DFT results

Q: What does DFT-r2SCAN give for MgS2 (Pa-3, No. 205)?
A: The cell volume per atom is 18.9 A^3/atom.

Q: What does DFT-HSE06 give for Mg2NF (I41/amd, No. 141)?
A: The cell volume per atom is 10.9 A^3/atom.
Experimentally, it has a volume of 11.00 Å³/atom (diffraction).

Q: What does DFT-HSE06 give for Bi2O2Se (C2/c, No. 15)?
A: The cell volume per atom is 20.4 A^3/atom.
Experiment gives Bi2O2Se (I4/mmm) a volume of 18.49 Å³/atom (diffraction).

Task: estimate the Stillinger-Weber (force field) result for Hg3Zn3Se2S2Te2 (Cm, No. 8).
Answer: cell volume per atom 26.2 A^3/atom

Task: estimate the DFT-r2SCAN result for Hf2ZnC (Cmcm, No. 63).
Answer: cell volume per atom 15.6 A^3/atom

Q: What does SevenNet-l3i5 (machine-learned potential) give for LaYAg2O2 (Imma, No. 74)?
A: The cell volume per atom is 21.2 A^3/atom.

Q: What does DFT-PBEsol give for Mo2RhNi (P4/mmm, No. 123)?
A: The cell volume per atom is 13.5 A^3/atom.

Q: What does PET-OMat-S (machine-learned potential) give for La6AgGa (I4/mmm, No. 139)?
A: The cell volume per atom is 32.1 A^3/atom.

Task: estimate the EAM (force field) result for NiPt2Ag5 (Cmmm).
Answer: cell volume per atom 15.4 A^3/atom

Task: estimate the DFT-r2SCAN result for HfZr5GaSb2 (Amm2, No. 38).
Answer: cell volume per atom 21.9 A^3/atom

Q: What does DFT-r2SCAN give for Pt3Au (Pm-3m, No. 221)?
A: The cell volume per atom is 15.8 A^3/atom.

Task: estimate the HISS result for Ti2Cu3 (I4/mmm, No. 139) (remark: doubtful).
Answer: cell volume per atom 14.0 A^3/atom
Measurements on it find a volume of 13.77 Å³/atom (diffraction).